DFT results

## CaCoNiSi2 (#119), (100) surface plane, 5.8 Å thick
r2SCAN meta-GGA results
work function: 3.99 eV

## AgCuAu2Sn2 (#67), (010) surface plane, 19.9 Å thick
r2SCAN+D3(BJ)+SOC results
work function: 4.64 eV

## V7Ru (#139), (100) surface plane, 6.3 Å thick
HSE12 results
work function: 4.95 eV

## PtTe2 (P63mc), sheet, 4 layers
rVV10 results
remark: doubtful
work function: 4.52 eV
experiment: PtTe2 (1T, P-3m1): work function 4.65 eV (single crystal, (001) face, ultraviolet photoelectron spectroscopy)

## Heusler NbNi2Ga (#225), (110) surface plane, 6.3 Å thick
r2SCAN meta-GGA results
work function: 4.39 eV

## Ni3Ge, film, in (100) orientation,, ~9 Å thick
HISS results
work function: 4.79 eV

## SrAu2Cu (R-3m), (10-10) surface, 3.8 Å film
r2SCAN meta-GGA results
work function: 4.50 eV

## TaRh6Pt5 (#65), (010) surface plane, 11.6 Å thick
DFT (PBEsol) results
work function: 5.26 eV